Calculated properties

- rock-salt CdS, +3% biaxial strain in the (111) plane: r2SCAN meta-GGA lattice parameter a 5.523 Å, mass per unit volume 5.707 g/cc, mean nearest-neighbour (NN) spacing 2.762 Å, minimum distance from S to its nearest neighbors 2.762 Å, longest center-to-vertex distance in the S coordination polyhedron 2.762 Å, out-of-plane strain ε⊥ for the (111) orientation -2.618 % [lab value: unstrained CdS (Fm-3m): a = 5.464 Å (powder); unstrained CdS (wurtzite, zincblende): density = 4.82 g/cm³ (300 K)]
- Ag2CuSbS4 [I-42m]: PET-OMat-S (machine-learned potential) ΔHf -0.14 eV per atom
- trigonal SnGe5 [P3m1], at 1.5 GPa: SevenNet-l3i5 (machine-learned potential) average volume per atom 24.9 Å3/atom
- hexagonal Ru2Rh [P-6m2]: HSE06 hybrid DFT computed band gap 0.00 eV